First-principles data

Compound & Space group & System & experiment & Functional & Remark & Result \\
\hline
hexagonal C$_{2}$TaV & P$\bar{6}$m2 & - & - & MACE-MPA-0 (machine-learned potential) & - & elastic modulus C$_{44}$ 188.7 GPa; ν$_{H}$ 0.280; aggregate compressional wave velocity V$_{P}$ 7.350 km/s; speed of sound (shear waves, polycrystal) 4.064 km/s; Debye temperature from elastic constants 626.1 K \\
rhodochrosite (MnCO3) & R-3c & -1.5% biaxial strain in the (10-10) plane & - & SCAN & - & net spin moment 0.0 μB/atom \\
orthorhombic Mo$_{2}$P$_{4}$TaW & Pmm2 & (001)-plane biaxial strain: +1.6% & - & PBE & - & mean atomic volume 15 Å3/atom \\
tetragonal CaHf$_{2}$O$_{6}$Pb & P4/mmm & - & - & r2SCAN+rVV10 & - & enthalpy of formation -3.2 eV/atom \\
FeCoNi2B2 & Fmm2 & +2.4% uniaxial strain along [010], other dimensions held & - & RPBE & - & net spin moment 0.6 μB/atom \\
rhombohedral AgH$_{2}$Li & R$\bar{3}$m & - & - & PBE+D3 & without LO-TO splitting & maximum zone-center phonon frequency (no LO-TO splitting) 1673 1/cm \\
hexagonal AgCaGe & P$\bar{6}$2m & - & - & PBEsol & - & enthalpy of formation -0.5 eV/atom \\
tetragonal Be$_{3}$O$_{4}$Zn & I$\bar{4}$2m & (001)-plane biaxial strain: +1.5%, cell clamped out of plane & - & PBEsol & - & frequency of the lowest Γ-point optical mode (negative values denote imaginary frequencies) 243.4 1/cm; average high-frequency dielectric constant 3.497; static refractive index n(0) averaged over directions 1.870; birefringence (n$_{e}$ − n$_{o}$) -0.008 \\
BaCaRu$_{2}$O$_{6}$ & P4/mmm, No. 123 & - & - & PBE & doubtful & electronic density of states near the Fermi level (within about 0.2 eV) 0.530 states/eV per atom \\
2H-AsGa & - & - & AsGa (F-43m): band gap 1.43 eV (bulk) & GW (G₀W₀@PBEsol) & - & theoretical smallest direct gap 1.153 eV \\
monoclinic GeNi$_{3}$PdSi$_{3}$ & Pm & -2% [010] uniaxial strain & - & r2SCAN+rVV10 & - & electronic density of states near the Fermi level (within about 0.2 eV) 0.317 states/eV per atom \\
ceria (CeO$_{2}$) & - & (111)-plane biaxial strain: +1% & - & SevenNet-0 (machine-learned potential) & - & E$_{strain}$ 1.596 meV/atom; average in-plane normal stress (+ tensile, − compressive) 1.855 GPa \\
orthorhombic BeMg$_{2}$O$_{3}$ & Imm2 & - & - & PBE & - & mean atomic volume 10 Å3/atom \\
ordered W$_{0.5}$Mo$_{0.5}$S$_{2}$ & - & ultrathin sheet, in-plane uniaxial ε = +3%, ⊥ shortest lattice translation, other dimensions kept constant & - & PBE & - & theoretical smallest direct gap 1.655 eV \\
orthorhombic Ge$_{2}$LuMgSc & Cmmm & - & - & PBEsol & - & electronic density of states near the Fermi level (within about 0.2 eV) 0.298 states/eV per atom \\
CsRbScTlCl6 & F-43m & - & - & rev-vdW-DF2 & - & mean atomic volume 33 Å3/atom \\
rhombohedral BrNSr$_{2}$ & R$\bar{3}$m & - & - & optB88-vdW & - & theoretical band gap E$_{g}$ 1.8 eV \\
scheelite GeHfO$_{4}$ & - & +2.25% strain along [110], no Poisson relaxation & - & r2SCAN & - & E$_{strain}$ 6.719 meV/atom; uniaxial stress (tension positive) 9.114 GPa \\
tetragonal Ga$_{2}$SrZn$_{2}$ & P4/nmm & - & - & PW91 & - & theoretical band gap E$_{g}$ 0.0 eV \\
orthorhombic Al$_{4}$Cu$_{2}$NiPt & Pmmm & - & - & r2SCAN & doubtful: it includes the strain energy of another functional's geometry & enthalpy of formation -0.5 eV/atom \\
trigonal Na$_{2}$NiO$_{2}$ & P$\bar{3}$m1 & - & Na2NiO2 (Cmc21): volume 11.84 Å³/atom (diffraction) & vdW-DF-cx & - & mean atomic volume 14 Å3/atom \\
trigonal Hf$_{4}$S$_{2}$Se$_{8}$Zr & P$\bar{3}$m1 & external pressure of 6 GPa & - & PBEsol & - & theoretical band gap E$_{g}$ 0.0 eV \\
rhombohedral CNZr$_{2}$ & R$\bar{3}$m & - & - & PBEsol & - & enthalpy of formation -1.5 eV/atom \\
AlBr$_{6}$Cr & - & ultrathin sheet, keeping the CrFeBr$_{6}$ lattice & - & PBEsol & - & CBM depth below vacuum 4.7 eV \\
L12 Ni$_{3}$Ti & - & - & Ni3Ti (DO24, P63/mmc): formation enthalpy -140 kJ/mol & PBEsol & - & enthalpy of formation -0.5 eV/atom \\
orthorhombic Li$_{2}$O$_{3}$Te & Cmm2 & - & - & PBE+D4 & - & hole eff. mass (directional harmonic avg.) 1.263 m₀ \\
monoclinic HfO$_{8}$Ti$_{2}$V & Pm & +2.4% [100] uniaxial strain & - & HSEsol & - & theoretical band gap E$_{g}$ 2.7 eV \\
monoclinic GeN$_{8}$Si$_{3}$Sn$_{2}$ & Pm & +2.4% [001] uniaxial strain & - & r2SCAN & - & mean atomic volume 13 Å3/atom \\
orthorhombic Mg$_{3}$O$_{7}$Ti$_{2}$ & Cmc2$_{1}$ & (001)-plane biaxial strain: +1.2% & - & PBE & - & hole eff. mass (directional harmonic avg.) 1.047 m₀ \\
trigonal AlAs$_{3}$GaIn & P3m1 & - & - & GW (G₀W₀@PBE) & - & theoretical band gap E$_{g}$ 0.6 eV \\
triclinic GaGeO$_{7}$ScSi & P1 & (001)-plane biaxial strain: -1% & - & PBEsol & - & frequency of the lowest Γ-point optical mode (negative values denote imaginary frequencies) 121.0 1/cm; average high-frequency dielectric constant 3.745; static refractive index n(0) averaged over directions 1.935 \\
trigonal BGaP$_{2}$ & P3m1 & -2% [0001] uniaxial strain & - & PBE & - & mean atomic volume 16 Å3/atom \\